{"formula": "2H-SiC", "sg": "P63mc", "case": "at 2 GPa", "experiment": "SiC (3-layer polytype, F-43m) at ambient pressure: highest zone-centre phonon 795 cm⁻¹ (Raman)", "xc": "DFT-PBEsol", "remark": "without LO-TO splitting", "highest zone-center phonon frequency [cm⁻¹]": 837}
{"formula": "Rb", "sg": "Im-3m, no. 229", "case": "at 6 GPa", "experiment": "Rb (Im-3m) at ambient pressure: volume 88.56 Å³/atom (90 K, diffraction)", "xc": "DFT-r2SCAN", "volume [Å³ per atom]": 48.1}
{"formula": "zinc-blende HgTe", "experiment": "shear modulus 14.7 GPa, Young's modulus 39.4 GPa (290 K, Hill average from single-crystal stiffnesses), C11 54.8 GPa (zincblende, 290 K), C12 36.6 GPa (cubic), C44 20.4 GPa (single crystal, 290 K), Poisson's ratio 0.344 (isotropic average of measured elastic constants)", "xc": "DFT-PBEsol", "shear modulus (Hill average) [GPa]": 14.26, "Young's modulus (Hill average) [GPa]": 38.42, "elastic constant C11 [GPa]": 52.55, "elastic constant C12 [GPa]": 36.56, "elastic constant C44 [GPa]": 21.00, "Poisson's ratio (Hill average)": 0.347}
{"formula": "B2 MgAu", "sg": "Pm-3m, no. 221", "case": "-2.4% uniaxial strain along [001]", "experiment": "unstrained MgAu (Pm-3m): volume 17.31 Å³/atom (diffraction)", "xc": "PET-OMat-S (machine-learned potential)", "volume [Å³ per atom]": 17.9}